Calculated properties

compound & space group & system & theory & remark & result & experiment \\
\hline
Nb$_{3}$Mo$_{3}$PtAl & R3 & zinc substituting for aluminum, 1 in 4 & DFT (PBEsol) & - & energy of substitution 0.87 eV & - \\
Ru$_{6}$GeSi$_{5}$ & Pmmm & neutral ruthenium-site vacancy (14-fold site), 24-atom cell & TPSS & - & electronic density of states near the Fermi level (within about 0.4 eV) 0.277 states/eV per atom & - \\
Pt$_{4}$CuSn & C2/m & (010) slab, 9.4 Å film & DFT (r2SCAN) & - & surface energy σ 1.89 J/m2 & - \\
lithium zirconate (Li$_{2}$ZrO$_{3}$) & Cmmm & (010) slab, 19.0 Å film & hybrid DFT (HSE06) & - & theoretical lowest direct bandgap 5.801 eV & bulk Li2ZrO3 (C2/c): smallest direct gap 5.5 eV (powder, UV-vis diffuse reflectance) \\
Cu$_{3}$AsS$_{4}$ & P$\bar{4}$3m & silver substituting for arsenic, 1 in 4 & vdW-DF-cx & doubtful: it includes the strain energy of another functional's geometry & energy of substitution 0.66 eV & - \\
La2ZnGe & Fm-3m & K substituting for La, 1 in 16 & DFT (r2SCAN) & - & energy of substitution 1.39 eV & - \\
Sb$_{2}$SeTe$_{2}$ & P2/m & - & HSE06+D3 & - & average interlayer spacing 10.13 Å & - \\
FePtMn2Ni4 & Amm2 & - & PET-OMat-S (machine-learned potential) & - & elastic-constant Debye temperature T$_{D}$ 389.9 K & - \\